{"compound": "NiAs-type FeTe", "method": "LDA", "DOS near EF (about ±0.2 eV) [states/eV per atom]": 0.845, "average band velocity magnitude at EF [10⁵ m/s]": 3.568, "spin polarization around the Fermi energy [%]": -6.18, "largest single-site spin moment (m_max) [μ_B]": 1.400, "experiment": "FeTe (P4/nmm): ordered moment 2.3 μB (for Fe, approximate)"}
{"compound": "MgZnO2", "space_group": "#115", "system": "(001)-plane biaxial strain: -2%", "method": "SCAN", "volume [Å3/atom]": 12}
{"compound": "hexagonal GaN", "system": "(0001)-plane biaxial strain: +1%", "method": "GFN1-xTB (tight binding)", "strain energy per atom [meV/atom]": 1.736, "average in-plane normal stress (+ tensile, − compressive) [GPa]": 2.107}
{"compound": "Sn3SiO8", "space_group": "#10", "system": "using the Sn3GeO8 cell parameters", "method": "PBE", "directional harmonic mean hole mass ⟨1/mh*⟩⁻¹ [m₀]": 1.794}
{"compound": "Li2NF", "space_group": "#187", "system": "P = 15 GPa", "method": "PBEsol", "volume [Å3/atom]": 7}
{"compound": "ScAl2N3", "space_group": "#186", "method": "r2SCAN", "remark": "without LO-TO splitting", "highest Γ-point phonon frequency [cm-1]": 840}
{"compound": "L10 PdHg", "method": "AM05", "DOS near EF (about ±0.2 eV) [states/eV per atom]": 0.247, "average band velocity magnitude at EF [10⁵ m/s]": 10.48}
{"compound": "α-TeO2", "space_group": "P41212", "system": "-1.5% biaxial strain in the (100) plane", "method": "PBEsol", "unit-cell parameter c [angstrom]": 7.336, "mass per unit volume [g/cc]": 6.212, "nearest-neighbor distance averaged over all atoms [angstrom]": 1.921, "shortest center-to-vertex distance in the O coordination polyhedron [angstrom]": 1.920, "maximum first-shell bond length around oxygen [angstrom]": 2.134, "(100) out-of-plane strain [%]": 1.602, "experiment": "unstrained TeO2 (paratellurite, P41212): density 5.99 g/cm³ (298 K); unstrained TeO2 (paratellurite, tetragonal, P41212): a = 4.81, c = 7.613 Å"}
{"compound": "LaFeSi", "space_group": "#129", "system": "uniaxial [110] strain of +1%", "method": "r2SCAN", "volume [Å3/atom]": 20}
{"compound": "HfTa2CN2", "space_group": "#156", "method": "optB88-vdW", "DOS near EF (about ±0.2 eV) [states/eV per atom]": 0.369}
{"compound": "Sc4Ga3PN8", "space_group": "#6", "method": "PET-OMAD-S (machine-learned potential)", "lowest ω_opt(Γ) (< 0 if imaginary) [cm-1]": 95.90}
{"compound": "Mn2SbPSe6", "space_group": "#146", "system": "(0001)-plane biaxial strain: +1.2%", "method": "rVV10", "volume [Å3/atom]": 25}
{"compound": "In4TeSe2S", "space_group": "#160", "system": "(0001)-plane biaxial strain: -1.5%", "method": "PBE+D3(BJ)", "cell parameter a [angstrom]": 4.013, "unit-cell parameter c [angstrom]": 50.39, "mass per unit volume [g/cc]": 5.508, "nearest-neighbor distance averaged over all atoms [angstrom]": 2.668, "shortest center-to-vertex distance in the Se coordination polyhedron [angstrom]": 2.653, "maximum first-shell bond length around selenium [angstrom]": 2.660}
{"compound": "CdCl2", "space_group": "#166", "method": "r2SCAN+D3(BJ)-ATM", "Hill-averaged shear modulus GH [GPa]": 10.67, "VRH Young's modulus [GPa]": 27.46, "elastic tensor component C11 [GPa]": 58.36, "elastic tensor component C12 [GPa]": 22.18, "elastic tensor component C13 [GPa]": 10.40}
{"compound": "Co5Cu", "space_group": "#189", "system": "uniaxial [1-100] strain of +1.2%", "method": "WC", "theoretical band gap [eV]": 0.0}
{"compound": "AgCu2Ge", "space_group": "#216", "system": "P = 6 GPa", "method": "PBEsol", "volume [Å3/atom]": 13}
{"compound": "YSc2In3N6", "space_group": "#8", "method": "PBE", "remark": "doubtful", "directional harmonic mean hole mass ⟨1/mh*⟩⁻¹ [m₀]": 0.806}
{"compound": "Li8GeO6", "space_group": "#185", "system": "uniaxial [1-100] strain of +4.5%", "method": "LDA", "⟨ε⊥⟩ [%]": -1.074}
{"compound": "AgAl", "space_group": "P-6m2", "method": "PBEsol", "volume [Å3/atom]": 16, "experiment": "AgAl (R-3m): volume 17.18 Å³/atom (diffraction)"}
{"compound": "Sn2GeSi", "space_group": "#115", "system": "(001)-plane biaxial strain: -1.5%", "method": "PET-OMat-S (machine-learned potential)", "volume [Å3/atom]": 29}
{"compound": "WMoN2", "space_group": "#58", "system": "(001)-plane biaxial strain: +0.8%", "method": "PBE", "DOS near EF (about ±0.2 eV) [states/eV per atom]": 0.457, "average in-plane normal stress (+ tensile, − compressive) [GPa]": 5.619}
{"compound": "Ta2O5", "space_group": "#59", "method": "revPBE", "remark": "doubtful: it includes the strain energy of another functional's geometry", "formation energy [eV atom⁻¹]": -2.7, "experiment": "Ta2O5 (phase not stated): formation enthalpy -2100 kJ/mol (298 K)"}
{"compound": "beta-SiC", "system": "uniaxial [110] strain of +1.5%", "method": "PBE", "theoretical band gap [eV]": 1.2, "experiment": "unstrained SiC (3C, F-43m): band gap 2.36 eV (298 K)"}
{"compound": "Pb5CdSe6", "space_group": "#12", "method": "SevenNet-0 (machine-learned potential)", "lowest ω_opt(Γ) (< 0 if imaginary) [cm-1]": 31.24}
{"compound": "In4NAsSb2", "space_group": "#160", "method": "LDA", "formation energy [eV atom⁻¹]": 0.1}
{"compound": "ScTaNi2Ga2", "space_group": "#26", "system": "using the ScTaPt2Ga2 cell parameters", "method": "PBEsol", "DOS near EF (about ±0.4 eV) [states/eV per atom]": 0.787}
{"compound": "anatase TiO2", "space_group": "#141", "system": "(100)-plane biaxial strain: +1.5%", "method": "PBEsol", "volume [Å3/atom]": 12, "experiment": "unstrained TiO2 (I41/amd): volume 11.17 Å³/atom (diffraction)"}
{"compound": "Ti2Nb3N5", "space_group": "#12", "system": "uniaxial strain ∥ [100]: +2%, transverse dimensions constant", "method": "r2SCAN", "nearest-neighbor distance averaged over all atoms [angstrom]": 2.148, "shortest center-to-vertex distance in the Nb coordination polyhedron [angstrom]": 2.195, "maximum first-shell bond length around niobium [angstrom]": 2.242}
{"compound": "MoS2", "system": "2D form, in-plane uniaxial ε = +1.6%, ⊥ shortest lattice translation, other dimensions kept constant", "method": "PBEsol", "theoretical minimum direct band gap [eV]": 1.724}
{"compound": "La4Mn3FeSi4", "space_group": "Pmm2", "system": "-3% biaxial strain in the (001) plane", "method": "PBEsol", "cell parameter a [angstrom]": 3.913, "cell parameter along the b axis [angstrom]": 7.785, "unit-cell parameter c [angstrom]": 7.641, "mass per unit volume [g/cc]": 6.339, "nearest-neighbor distance averaged over all atoms [angstrom]": 2.546, "shortest center-to-vertex distance in the La coordination polyhedron [angstrom]": 2.986}
{"compound": "MoCr2Si6", "space_group": "C222", "system": "+1% biaxial strain in the (010) plane", "method": "MACE-MPA-0+D3(BJ) (machine-learned potential)", "strain energy per atom [meV/atom]": 4.101, "average in-plane normal stress (+ tensile, − compressive) [GPa]": 5.245}
{"compound": "LaPd2Sb2", "space_group": "P4/nmm", "system": "+1.12% shear strain between [110] and [001]", "method": "PBE", "remark": "doubtful: the cells may differ in a second way, such as a distortion that only some of them made, so their differences needn't come from the stated change", "DOS near EF (about ±0.2 eV) [states/eV per atom]": 0.407, "strain energy per atom [meV/atom]": -0.200, "stress in shear [GPa]": 0.132}